[HSE06@PBE] monoclinic Al1 Ga4 In1 P6 (space group No. 8), (100) in-plane biaxial strain of +0.5%: calculated energy gap = 2.1 eV
[mBJ] orthorhombic ordered Ge0.25Si0.75 (space group No. 42): calculated energy gap = 0.8 eV
[DFT-PBE] orthorhombic Ge1 Hf1 O4 (space group No. 65), (010) in-plane biaxial strain of -0.8%: calculated energy gap = 1.8 eV
[DFT (LDA)] trigonal Al1 B3 N2 Sb2 (space group No. 156): calculated energy gap = 0.0 eV
[DFT (LDA)] monoclinic ordered Ge0.4Si0.6 (space group No. 12), +2% biaxial (001) strain at constant perpendicular cell length: calculated energy gap = 0.3 eV
[HSEsol] trigonal ordered AlP0.5As0.5 (space group No. 156), uniaxially strained by +1.5% along [11-20]: calculated energy gap = 1.8 eV
[revPBE] cubic Ag2 Sr1 (space group No. 227): calculated energy gap = 0.0 eV
[DFT-PBEsol] Nb2Ru3Co3 (space group P-4m2), -1% uniaxial strain along [100]: calculated energy gap = 0.0 eV
[DFT-PBEsol] tetragonal O6 Sn1 W1 Yb1 (space group No. 99) (remark: doubtful; 4f levels left out): calculated energy gap = 0.2 eV
[GW (G0W0@LDA)] cubic BaTiO3 (space group No. 221), (001) in-plane biaxial strain of -1.2%: calculated energy gap = 3.1 eV [experiment: unstrained BaTiO3 (Pm-3m): band gap 3.41 eV (thermal gap from high-temperature equilibrium conductivity (above 600 C), conductivity minimum vs PO2)]
[DFT (LDA)] trigonal Bi2 Pb1 Sn1 (space group No. 156): calculated energy gap = 0.0 eV
[DFT (LDA)] rhombohedral Na1 Nb1 O3 (space group No. 160), under uniaxial strain of +1.6% in the [0001] direction, other dimensions fixed: calculated energy gap = 2.4 eV [experiment: unstrained Na1 Nb1 O3 (Pbcm): band gap 3.78 eV (295 K, spectroscopic ellipsometry)]
[PBE+D3(BJ)] zinc-blende CdS, (001) in-plane biaxial strain of -2%: calculated energy gap = 1.1 eV [experiment: unstrained CdS (sphalerite, F-43m): band gap 2.42 eV (298 K)]
[DFT-r2SCAN] MgHgSe2 (space group P3m1), -2.25% uniaxial strain along [1-100]: calculated energy gap = 0.6 eV
[DFT-HSE06] trigonal ordered Mg0.25Zn0.75S (space group No. 156), (0001) in-plane biaxial strain of +0.75%: calculated energy gap = 3.6 eV [experiment: Mg0.25Zn0.75S (alloy, P63mc): band gap 3.95 eV (film, 300 K, optical transmission)]
[DFT-r2SCAN] tetragonal ordered Zr0.5Ti0.5O2 (space group No. 119), (001) in-plane biaxial strain of +1%: calculated energy gap = 2.5 eV [experiment: unstrained Zr0.5Ti0.5O2 (alloy, Pbcn): band gap 3.65 eV (diffuse reflectance at room temperature)]
[DFT-PBE] monoclinic O5 Ta1 V1 (space group No. 11): calculated energy gap = 1.5 eV
[AM05] orthorhombic Al7 Co1 Ti4 (space group No. 44), -4.5% biaxial (001) strain at constant perpendicular cell length: calculated energy gap = 0.0 eV
[GW (G0W0@PBE)] rhombohedral B1 I1 N2 Sr2 (space group No. 166): calculated energy gap = 3.8 eV
[HSE06@PBE] SnPbSi2O8 (space group Pmmm): calculated energy gap = 2.6 eV
[DFT-PBE] rhombohedral ordered Si0.5Ge0.5 (space group No. 160): calculated energy gap = 0.4 eV [experiment: Si0.5Ge0.5 (alloy, amorphous): optical gap 1.43 eV (film, hydrogenated a-Si,Ge:H, about 50 at.% Ge, magnetron sputtered, Tauc plot)]
[DFT-PBE] monoclinic O4 Sn1 Zn3 (space group No. 8): calculated energy gap = 0.8 eV
[HSEsol] orthorhombic Hf1 O4 Sn1 (space group No. 65): calculated energy gap = 3.7 eV
[HSE06@PBE] monoclinic ordered SnS0.6Se1.4 (space group No. 8), applied [010]–[100] shear of +3.6%: calculated energy gap = 1.1 eV